Computed values

Crystal	Space group	System	expt.	Method	Atomic volume [Å3/atom]
Ga2Al2P3Sb	P3m1	-	-	LDA	22
Be2SnGeSb2As2	C2	-	-	PET-OMAD-S (machine-learned potential)	23
HfMo₂S₈W	P6̄m2	-	-	r²SCAN+D3(BJ)	19
AuSbSr	P6₃/mmc	-	volume = 27.40 Å³/atom (diffraction)	N12	27
MgCu2SnSSe3	Cm	-	-	PET-OMat-S (machine-learned potential)	24
β-Si3N4	P63/m	+1% biaxial strain in the (0001) plane	unstrained Si3N4 (P63/m): volume = 10.42 Å³/atom (diffraction)	r²SCAN+rVV10	11
pyrite-type O₂Os	-	-	O2Os (P42/mnm): volume = 10.75 Å³/atom (diffraction)	r2SCAN	10
C15 CaAl2	Fd-3m	-	volume = 21.49 Å³/atom (diffraction)	HSE06	21
AuGeLaY	Amm2	-	-	PET-MAD-S 1.6 (machine-learned potential)	26
Cu₃Rh₂	I4/mmm	-	-	PBEsol	12
CsHPd₂	Fd3̄m	-	-	optB88-vdW	19
Co₂NiP₆Si₃	C2	under an applied pressure of 8 GPa	-	BEEF-vdW	16
9R-BaO₃Si	-	-4.5% [11̄00] uniaxial strain	-	AM05	12
cubic Mg₂Si	-	(111) plane strained biaxially by -2%	unstrained Mg2Si (Fm-3m): volume = 21.22 Å³/atom (diffraction)	AM05	20
Ga₂In₃P₂Sb₃	C2	(010) plane strained biaxially by -0.8%	-	PBEsol	28
CdHgMg₂Te₆Zn₂	P2	(001) plane strained biaxially by -2.4%	-	PET-OMat-S (machine-learned potential)	29
AgAlS2	Pna21	-	AgAlS2 (P3m1): volume = 18.14 Å³/atom (diffraction)	MACE-MPA-0 (machine-learned potential)	22
Os2S5	C2/m	-	-	MACE-MPA-0 (machine-learned potential)	20
Ba2LaTaO6	C2/m	-	-	MACE-MPA-0 (machine-learned potential)	17
Ga₃InS₂Te₂	P3m1	-	-	rVV10	28
ordered Rb₀.₅Na₀.₅Br	R3̄m	-	-	r²SCAN0+SOC	33
AsBaGeZn₂	I4mm	-	-	LDA	21
Br₃Cl₃K₂Te	Cm	-	-	PBEsol	31
Ta₅V	P4/mmm	-	-	r2SCAN	17